1. Ge2TeS2 in Cc, temperature: 600, bands: hse06, carriers: holes, doping: 19: strained cells' levels (r2SCAN, without spin-orbit coupling) deformation potential E_def of the valence band 1.9 eV
2. NbCuSi in P4/nmm: r2SCAN volume 14 Å^3/atom
3. orthorhombic MgNb3N4 (magnesium niobium nitride) in Cmmm, no. 65: r2SCAN shear modulus 150 GPa, Young's modulus 383 GPa
4. monoclinic Dy(OH)2Br in P2_1/m, no. 11: r2SCANh D_calc 6.03 g cm⁻³, energy above the convex hull of competing phases -53 meV atom⁻¹
5. orthorhombic Mn-Fe-In compound Mn2Fe3In3 in Immm, no. 71, (105) face: r2SCAN (remark: perhaps lowered by a distortion) surface energy σ 1.1 J/m^2
6. monoclinic ordered SrSe0.25S0.75 in C2/m, no. 12, (31-1) face: r2SCAN+rVV10 surface energy σ 0.6 J/m^2
7. ZnSb2O6 in P42/mnm: an optimally tuned hybrid (PBE-based) tuned short-range Hartree–Fock exchange fraction 26.1 %, spatial spread of the Wannier orbital on which the hybrid functional is tuned 0.82 Å²
8. orthorhombic Hf-Al compound Hf2Al3 in Fdd2, no. 43: the Boltzmann equation for a metal (on r2SCAN's electron-phonon coupling, with PBEsol's spin-orbit correction) electron λ_mfp (300 K, r2SCAN, any SOC correction applied) 6.3 nm, phonon-limited electrical resistivity at 300 K 32.44 μΩ·cm, r2SCAN square-wire resistivity ρ (w = 8 nm, T = 300 K, any SOC correction included) 36.0 μΩ·cm, r2SCAN Drude scattering time τ of electrons at 300 K, including any SOC correction 13.2 fs, resistivity along the most resistive direction divided by that along the least resistive (r²SCAN, any spin-orbit correction included) 2.19, ρ_ph(300 K) along the best-conducting direction (r2SCAN, SOC-corrected where applicable) 22.49 μΩ·cm
9. cubic AlNb3N4 (aluminum niobium nitride) in Pm-3m, no. 221: r2SCAN hyperbolic bandwidth 0.00 eV, chroma 12, lightness L* 96, redness (a*) -3, color coordinate b* 11, minimum principal-axis plasma energy ħω_p,min 8.26 eV
10. orthorhombic AgPS in Pnma, no. 62, start: r²SCAN: G₀W₀@r2SCAN smallest direct energy gap from single-shot GW with r²SCAN orbitals and eigenvalues 1.15 eV, difference between the direct and fundamental band gaps (G0W0 from r2SCAN) 0.19 eV
11. trigonal Sr9Sn3N2 (strontium tin nitride) in P-3m1, no. 164: HSE06 max. atomic moment 0.02 μB, magnetization 0.02 T
12. GeSi3Te4 in R3m: r2SCAN+rVV10 (remark: without scattering by electrons) κ_lat along the a axis at 300 K from the phonon Boltzmann equation in r2SCAN 5.13 W m-1 K-1, b-axis κ_l at T = 300 K obtained by solving the BTE with the r²SCAN functional 5.13 W m-1 K-1, c-axis lattice thermal conductivity at 300 K from the Boltzmann transport equation with r2SCAN 3.87 W m-1 K-1, Tr(κ_L)/3 of the isotopically pure material at 300 K (BTE, r2SCAN functional) 4.82 W m-1 K-1, κ_L along the highest-κ direction at 300 K (r2SCAN, BTE) 5.13 W m-1 K-1
13. ZnAl2GeN4 in I-42m: HSEsol volume 11 Å^3/atom
14. tetragonal AgHg2AlSe4 (silver mercury aluminum selenide) in I-42m, no. 121: a photodiode's simulation (drift-diffusion, with HSE06's gap and carriers and r2SCAN's spectrum) photodiode cut-off frequency 12.13 GHz, bandwidth-efficiency product 11.09 GHz, saturation current density J_sat 3236.1 A/cm², photodiode quantum efficiency (QE) at 940 nm 91 %
15. silver subfluoride (Ag2F) in P-3m1, (10-10) surface: r2SCAN work function φ 5.0 eV
16. orthorhombic Hg3(AsO4)2 in Cmce, no. 64: HSE06 ω_max(Γ) in HSE06 without LO-TO splitting 870 cm⁻¹
17. tetragonal ordered InAs0.25P0.75 in I-42m, no. 121, temperature: 300: Boltzmann equation in r2SCAN+rVV10 average lattice thermal conductivity at 300 K (r2SCAN+rVV10) 39.0 W m-1 K-1, lattice contribution to the thermal conductivity along the least conducting axis at 300 K, calculated by solving the BTE with the r²SCAN functional 37.11 W m-1 K-1, ratio of κ_L in the most conductive direction to that in the least conductive at 300 K (Boltzmann transport, r²SCAN) 1.08, mean relative phonon linewidth at 300 K (BTE, r2SCAN) 0.60 %, wave-like tunneling fraction of the lattice thermal conductivity at 300 K from the Boltzmann transport equation with r2SCAN 0.00 %
18. orthorhombic CaGa2Se4 (calcium gallium selenide) in Fddd, no. 70: r2SCANh optical permittivity ε_opt 5.90, lowest optical phonon frequency at Γ 39 cm⁻¹, highest Γ-point phonon frequency including LO–TO splitting 300 cm⁻¹
19. monoclinic AgZn2GaTe4 (silver zinc gallium telluride) in Cm, no. 8, temperature: 300, grain: 20, mass of: Zn, mass: 112.4: Boltzmann equation in r2SCAN+rVV10, with Zn's mass set to 112.4 average lattice thermal conductivity at 300 K (BTE, r2SCAN) with the atomic mass of one element changed 2.06 W m-1 K-1, maximum directional κ_L at 300 K from the r2SCAN phonon Boltzmann transport equation with one element's mass modified 2.59 W m-1 K-1, lattice thermal conductivity along the least conductive direction at 300 K (BTE, r2SCAN, one element's atomic mass modified) 1.66 W m-1 K-1, ratio of maximum to minimum directional lattice thermal conductivity at 300 K from the Boltzmann transport equation with r2SCAN and an altered atomic mass for one element 1.56, orientationally averaged lattice thermal conductivity κ_l at 300 K with monoisotopic elements and mass substitution on one species (Peierls–Boltzmann equation, r2SCAN) 2.08 W m-1 K-1, mean phonon Γ/ω at 300 K (r2SCAN BTE, atomic mass of one species altered) 2.80 %
20. hexagonal Ag-Zn compound AgZn5 in P-62m, no. 189: r2SCAN+rVV10 shear modulus 61 GPa, Young's modulus 154 GPa
21. tetragonal Cd4BeSe5 (cadmium beryllium selenide) in I-4, no. 82: r2SCAN calculated energy gap 1.5 eV
22. trigonal Mg2ZnO3 (magnesium zinc oxide) in P-3m1, no. 164: PBEsol, with the gap widened to HSE06's electronic dielectric constant with a scissor shift to the HSE06 band gap 3.4, static permittivity ε_s (HSE06-corrected band gap) 14.2
23. I-Cu2MoS4 in I-42m, no. 121: r2SCAN+rVV10 D_calc 4.02 g cm⁻³, energy above the convex hull of competing phases 69 meV atom⁻¹, cohesive energy of the solid 4.32 eV atom⁻¹
24. Li2SnSe3 in Cc: r2SCAN+rVV10 volume 25 Å^3/atom [measured: volume = 25.08 Å³/atom (173 K, diffraction)]
25. Zr9Mo4O3 in P63/mmc: r2SCAN (remark: without scattering by electrons; metallic, and in good metals electrons carry most of the heat; the lattice part leaves out scattering by electrons, so may be too high) κ_lat along the a axis at 300 K from the phonon Boltzmann equation in r2SCAN 8.84 W m-1 K-1, b-axis κ_l at T = 300 K obtained by solving the BTE with the r²SCAN functional 8.84 W m-1 K-1, c-axis lattice thermal conductivity at 300 K from the Boltzmann transport equation with r2SCAN 12.01 W m-1 K-1, Tr(κ_L)/3 of the isotopically pure material at 300 K (BTE, r2SCAN functional) 10.46 W m-1 K-1, κ_L along the highest-κ direction at 300 K (r2SCAN, BTE) 12.01 W m-1 K-1
26. Li3Sb in P63/mmc: AMSET without the carriers' screening of phonons (r2SCAN's bands fitted to HSE06's, with spin-orbit coupling) fraction of electron scattering due to polar phonons in the pure crystal at 600 K 98 %, thermoelectric power factor (PF) anisotropy ratio, best/worst axis, with electron doping optimised for the best axis (AMSET, T = 600 K) 1.4, AMSET power factor at 600 K and optimal electron doping along the most favourable axis 12.8 μW/(cm K²), σ (AMSET, n_e = 10¹⁹ cm⁻³, T = 600 K) 89 S/cm, μ_e (n = 10¹⁹ cm⁻³, 600 K, AMSET) 55 cm2/V·s
27. monoclinic Pt2Se3 (platinum selenide) in C2/m, no. 12, (20-1) face: r2SCAN work function φ 5.0 eV
28. monoclinic Pm3CO2 in C2/c, no. 15: r2SCAN (remark: 4f levels left out) calculated energy gap 0.0 eV
29. tetragonal Ni2Si (nickel silicide) in I4/mmm, no. 139, (114) face, spin-unpolarized: r2SCAN work function φ 4.9 eV [measured: Ni2Si (Pnma): work function = 4.9 eV]
30. orthorhombic ScMoO4 (scandium molybdenum oxide) in Pbcn, no. 60: r2SCAN+U (remark: without scattering by spins) BTE-calculated LTC along the a axis at 300 K using r2SCAN+U 6.19 W m-1 K-1, κ_lat,b (300 K, BTE, r²SCAN+U) 7.03 W m-1 K-1, lattice thermal conductivity along the c axis at 300 K (BTE, r2SCAN+U) 6.30 W m-1 K-1, maximum directional κ_L at 300 K from the r2SCAN+U phonon Boltzmann transport equation 7.03 W m-1 K-1, r2SCAN+U BTE mean phonon thermal conductivity at 300 K neglecting phonon-isotope scattering 6.58 W m-1 K-1
31. rhombohedral ScAl2CON in R-3m, no. 166: rev-vdW-DF2 total magnetic moment per atom 0.0 μB per atom
32. monoclinic Ti-Al compound Ti4Al in P2_1/m, no. 11: r2SCAN formation enthalpy -0.2 eV atom⁻¹